DFT results

According to r2SCAN, ordered Ba2.5Sr0.5MgSi2O8 (space group P2) has a cell volume per atom of 13.9 Å^3/atom.

At the r2SCAN level, a Mg2HfN3(1 0 -1) slab (space group C2/m) shows an electron work function of 4.69 eV.

According to r2SCAN+rVV10, for its lowest face, KLaCo3Ge3 (space group P4/nmm) has a γ_s of 0.13 J/m^2 and an electron work function of 2.21 eV.

At the RPBE level, a CoPd2Pt2(0001) slab (space group R-3m) (remark: on the Pd side of (0001), next to Pd) shows a dissociative adsorption barrier of gas-phase O2 (RPBE) of 0.54 eV, a dissociation barrier of adsorbed O2 (RPBE) of 0.83 eV, an E_TS for O2 dissociation in RPBE of 0.54 eV and a RPBE dissociative adsorption energy of O2 (adjacent fragments) of -1.22 eV.

According to HSE06, with the vacuum from r2SCAN+rVV10, a LiTiIO6(0001) slab (space group R-3) has a HSE06 depth of the valence band maximum below the vacuum level of 9.99 eV and an EA (HSE06, most stable surface) of 6.01 eV.

According to HSE06, benitoite-type BaSi4O9 has a N_v*K* (electrons, HSE06) of 1, a smallest principal electron effective mass (HSE06) of 0.44 m₀, a m_e* (HSE06, heaviest direction) of 0.76 m₀, a HSE06 minimum direct CB1–CB2 splitting near the CBM of 1.04 eV, an assured electron complexity factor (HSE06) of 1 and an assured electron DOS mass m_de calculated with the HSE06 hybrid functional of 0.61 m₀.

According to r2SCAN+D4, β-cadmium(II) hydroxide has a cell volume per atom of 9.8 Å^3/atom. When Cd(OH)2 (Cm) is measured, the volume is 9.85 Å³/atom (diffraction).

At the r2SCAN level, Ni8Ir (space group I4/mmm) shows a ρ_calc of 11.06 g/cm^3, an energy above the convex hull of competing phases of 10 meV atom⁻¹, a cohesive energy (E_coh) of 4.92 eV per atom and an electronic density of states at the Fermi level N(E_F) of 1.01 per eV per atom.

According to HSE06, Ba2Sr2SnTe5 (space group C2) has a calculated E_g^dir of 2.46 eV, a calculated band gap in the presence of spin-orbit coupling of 2.20 eV, a ρ_calc of 5.08 g/cm^3 and an energy above the convex hull of competing phases of 33 meV atom⁻¹.

At the r2SCAN level, the (10-1) surface of LiCuMgSnS4 (space group Pc) shows a surface energy per unit area of 0.55 J/m^2.

According to r2SCAN, MnHf4N5 (space group I4/m) has a maximum atomic magnetic moment μ_max of 3.94 μ_B, a magnetization of 0.00 T, an abs((N_↑ − N_↓)/(N_↑ + N_↓)) at E_F of 0.00 % and a FM stabilisation energy against the most favourable competing order of -45 meV per magnetic atom.

At the r2SCAN+U level, CsCu3Co4Mn2O12 (space group P-1) (remark: the magnetic order is undecided) shows a magnetization M of 0.27 Bohr magnetons per atom.